DFT results

Q: What does DFT-PBE give for a sheet of BiGaSe2Te (on the lattice of BiSbSe2Te) (remark: doubtful)?
A: The E_vac − E_CBM is 5.61 eV.

Q: What does PET-MAD-S 1.6 (machine-learned potential) give for InAlSb2 [P-4m2]?
A: The lowest optical-branch frequency at the BZ center (negative for an imaginary mode) is 48.63 cm⁻¹.

Q: What does PBE+D3 give for SnSiO4 [Pmn21]?
A: The electron effective mass m* is 0.28 mₑ.

Task: estimate the DFT (LDA) result for LaYSc2O6 [Cm].
Answer: volume per atom 12.7 Å^3/atom

In experiments on ZnTe (F-43m), the highest zone-centre phonon is 176.8 cm⁻¹ (inelastic neutron scattering at room temperature).
Task: estimate the CHGNet 0.3.0 (machine-learned potential) result for ZnTe [F-43m] (remark: without LO-TO splitting).
Answer: maximum zone-center phonon frequency (no LO-TO splitting) 156 cm⁻¹

Task: estimate the DFT-PBE result for Si6O [P-31c].
Answer: density of states N(E) averaged over approximately EF ± 0.4 eV 0.368 states/eV per atom

Q: What does DFT-PBE give for Ge2SiN4 [R3m]?
A: The calculated minimum direct band gap is 1.810 eV.

Q: What does DFT-PBE give for Ru2CoCu [Pmmm] (+3% equibiaxial strain in (001), other strain components zero) (remark: doubtful)?
A: The density of states N(E) averaged over approximately EF ± 0.2 eV is 1.467 states/eV per atom and the mean Fermi speed is 2.806 10⁵ m/s.

Task: estimate the PET-OMat-S (machine-learned potential) result for WMo3Ni2Pt2 [Pmm2] (remark: without LO-TO splitting).
Answer: maximum zone-center phonon frequency (no LO-TO splitting) 234 cm⁻¹

Task: estimate the DFT-PBEsol result for WCrO6 [P4/mmm] (pressure: 3 GPa).
Answer: density of states N(E) averaged over approximately EF ± 0.2 eV 0.421 states/eV per atom

In the lab, GaN (wurtzite, P63mc) shows a bulk modulus of 195 GPa.
Task: estimate the PBE+D3(BJ) result for zinc-blende gallium nitride [F-43m].
Answer: B0 179 GPa

Experiment gives Tl (P63/mmc) a volume of 28.57 Å³/atom (297 K, diffraction).
Task: estimate the DFT (r2SCAN) result for hcp thallium (remark: doubtful: the k-mesh, or the interpolation on it, may be too coarse).
Answer: volume per atom 30.2 Å^3/atom

Task: estimate the DFT-PBE result for Ag4VO4 [I-4] (+0.5% biaxial strain in the (100) plane).
Answer: strain energy 0.162 meV per atom and mean in-plane stress σ∥ (positive = tensile) 0.370 GPa

Q: What does HSEsol give for HfZrS2Se2 [C2]?
A: The calculated band gap is 2.33 eV.

As measured, Pb (Fm-3m) has a volume of 30.32 Å³/atom (diffraction).
Q: What does LAK give for fcc lead?
A: The volume per atom is 35.2 Å^3/atom.

Q: What does DFT-PBE give for Hf3TiN4 [C2/m] (biaxial ε∥ = +0.75%, (010) plane)?
A: The longest center-to-vertex distance in the Hf coordination polyhedron is 2.315 angstrom and the lattice strain perpendicular to the (010) planes is -0.494 %.

Task: estimate the DFT (LDA) result for Ca2AuAg [Fm-3m].
Answer: lowest optical-branch frequency at the BZ center (negative for an imaginary mode) 57.82 cm⁻¹

Q: What does DFT-PBE give for TiTaCSn [P3m1] (remark: doubtful: it includes the strain energy of another functional's geometry)?
A: The E_f is 0.59 eV atom⁻¹.

Experimentally, Co (Fm-3m) has a volume of 11.13 Å³/atom (291 K, diffraction).
Q: What does DFT (r2SCAN) give for cobalt [Fd-3m]?
A: The volume per atom is 11.2 Å^3/atom.

Task: estimate the DFT-PBEsol result for CdZnS2 [P3m1].
Answer: modulus of rigidity (Hill average) 22.59 GPa, polycrystalline Young's modulus (Hill) 60.97 GPa, elastic constant C11 95.27 GPa, elastic constant C12 51.92 GPa and elastic constant C13 47.51 GPa

Q: What does DFT-PBEsol give for Al4HfZrC5 [R3m] (-1% biaxial strain in the (0001) plane)?
A: The volume per atom is 11.6 Å^3/atom.

Q: What does PET-OMat-S (machine-learned potential) give for Nb2W3C2N3 [Pm]?
A: The B0 is 354 GPa.

Task: estimate the HSE06@PBE result for pyrite-type CdS2 (uniaxial ε_[111] = +3%, ε⊥ = 0).
Answer: calculated minimum direct band gap 2.349 eV

Q: What does DFT (r2SCAN) give for MoWO5 [Amm2] (remark: doubtful: it includes the strain energy of another functional's geometry)?
A: The E_f is -2.17 eV atom⁻¹.

Q: What does PET-OMat-S (machine-learned potential) give for cubic tin telluride (biaxial ε∥ = +1.5%, (0001) plane)?
A: The strain energy is 0.964 meV per atom and the mean in-plane stress σ∥ (positive = tensile) is 0.626 GPa.

Task: estimate the DFT-PBE result for SnSi5Ge6 [C2] (biaxial ε∥ = +1%, (010) plane) (remark: doubtful).
Answer: electron effective mass m* 0.14 mₑ

Q: What does DFT (r2SCAN) give for ScIn3B3 [R3m] (+4.5% equibiaxial strain in (0001), other strain components zero)?
A: The density of states N(E) averaged over approximately EF ± 0.2 eV is 0.368 states/eV per atom.

Q: What does GFN1-xTB (tight binding) give for Ti3NbN4 [R-3m] (biaxial ε∥ = +4.5%, (0001) plane)?
A: The strain energy is 43.52 meV per atom and the mean in-plane stress σ∥ (positive = tensile) is 16.42 GPa.

Task: estimate the PBE0@PBE result for InGaPAs [Cm] (+1.5% uniaxial strain along [010]).
Answer: calculated band gap 1.76 eV

Task: estimate the WC result for antimony [Pm-3m] (initial space group P21/m) (remark: doubtful).
Answer: density of states N(E) averaged over approximately EF ± 0.4 eV 0.560 states/eV per atom

Q: What does GLLB-SC give for GeSi2N4 [Cc] (uniaxial ε_[001] = -3%, ε⊥ = 0)?
A: The calculated minimum direct band gap is 5.505 eV.

Task: estimate the DFT-PBE result for ScGaN2 [R-3m] (on the lattice of ScInN2).
Answer: lowest optical-branch frequency at the BZ center (negative for an imaginary mode) -90.85 cm⁻¹ and mean electronic dielectric constant ε∞ 10.48